DFT results

1. c-BP, uniaxial [110] strain of -1%: HSE06@PBE theoretical band-gap energy 1.9 eV [experiment: unstrained BP (zinc blende, F-43m): band gap 1.97 eV (single crystal, 298 K, indirect, electroluminescence)]
2. Cr3Si in Pm-3n: DFT-PBE (remark: doubtful: it includes the strain energy of another functional's geometry) ΔEf -0.3 eV per atom [experiment: formation enthalpy -30 kcal/mol, or -0.325 eV/atom (298 K)]
3. MgZnO2 in P-6m2, -0.5% biaxial strain in the (10-10) plane: DFT-PBEsol unit cell dimension c 4.260 Å, D_calc 4.531 g/cm³, average nearest-neighbor distance 2.007 Å, shortest Zn–X distance (X in the first shell) 2.007 Å, d_max from Zn to its first coordination shell 2.130 Å, (10-10) out-of-plane strain 0.612 %
4. cubic PbZrO3 in Pm-3m, at 4 GPa: DFT-PBEsol lowest ω_opt(Γ) (< 0 if imaginary) -136.2 1/cm
5. BeSe in P42/mnm: PBE+D3 (remark: doubtful: it includes the strain energy of another functional's geometry) E − EWZ 74.17 meV per atom
6. Fe2CoMnNi4 in Pmmm: optB88-vdW density of states N(E) averaged over approximately EF ± 0.2 eV 0.908 states/eV per atom, spin polarization ratio near the Fermi energy -38.74 %, largest atomic spin magnetic moment 3.093 μ_B
7. SnSi3O8 in Immm: SevenNet-l3i5 (machine-learned potential) VRH shear modulus G 136.1 GPa, aggregate Young's modulus Y (VRH) 340.7 GPa
8. MgCd3S2Te2 in P3m1, constrained to the MgZn3S2Te2 lattice: DFT-PBEsol hole effective mass (harmonic mean over directions) 0.218 mₑ
9. TaTi2C2Si in P-6m2: SevenNet-0 (machine-learned potential) mean atomic volume 12 A^3/atom
10. Al4NSb3 in Cmmm: DFT (LDA) (remark: doubtful: it relaxed to a cell whose proportions differ from the given one's by over 8%) mean atomic volume 19 A^3/atom
11. wurtzite BN, +2.25% [1-100]/[11-20] shear strain: non-SCC DFTB (tight binding) E(ε) − E(0) 3.118 meV per atom, shear component of the stress tensor 6.966 GPa
12. FeCu in I41/amd: MACE-MPA-0 (machine-learned potential) ΔEf 0.2 eV per atom [experiment: FeCu (alloy, Fm-3m): formation enthalpy 25.99 kJ/mol (DSC heat of decomposition into Fe and Cu)]
13. Ag in Fm-3m: WC density of states N(E) averaged over approximately EF ± 0.2 eV 0.276 states/eV per atom, average Fermi velocity 13.88 10⁵ m/s
14. ScAlP2 in P3m1, constrained to the GaAlP2 lattice: rev-vdW-DF2 theoretical smallest direct gap 1.676 eV
15. ScAlO3 in R3c: DFT-PBE hole effective mass (harmonic mean over directions) 1.103 mₑ, VRH shear modulus G 98.37 GPa, aggregate Young's modulus Y (VRH) 249.2 GPa, C11 363.6 GPa, C12 164.2 GPa [experiment: ScAlO3 (perovskite, Pnma): shear modulus 140 GPa (isotropic aggregate)]
16. InB3N3P in P3m1: PBE+D3 density of states N(E) averaged over approximately EF ± 0.2 eV 0.254 states/eV per atom
17. SiCO4 in C2, at 5 GPa: PBE0@PBE theoretical band-gap energy 7.7 eV
18. Hf2Zr2NbN5 in I4/mmm, +2% biaxial strain in the (110) plane: DFT-PBE (remark: doubtful) E(ε) − E(0) 16.96 meV per atom
19. NiFe in R-3m, (0001) plane strained biaxially by +0.5%: PET-OMat-S (machine-learned potential) E(ε) − E(0) 0.591 meV per atom, mean in-plane normal stress in the tension-positive convention 1.668 GPa
20. VMoN2 in P-3m1, -1.2% biaxial strain in the (0001) plane: DFT-PBEsol (0001) out-of-plane strain 0.562 %
21. PtNi6CuAl8 in Pmmm: DFT (LDA) mean atomic volume 12 A^3/atom
22. SnGeO2 in P4mm: PBE0@PBE theoretical smallest direct gap 3.270 eV
23. TaS2 in P-3m1, constrained to the HfS2 lattice: DFT (LDA) density of states N(E) averaged over approximately EF ± 0.2 eV 0.767 states/eV per atom, average Fermi velocity 3.852 10⁵ m/s, VRH shear modulus G 30.26 GPa, aggregate Young's modulus Y (VRH) 66.52 GPa, C11 117.4 GPa, C12 12.91 GPa
24. Mn2Cr3O8 in P63mc: DFT-r2SCAN largest atomic spin magnetic moment 4.310 μ_B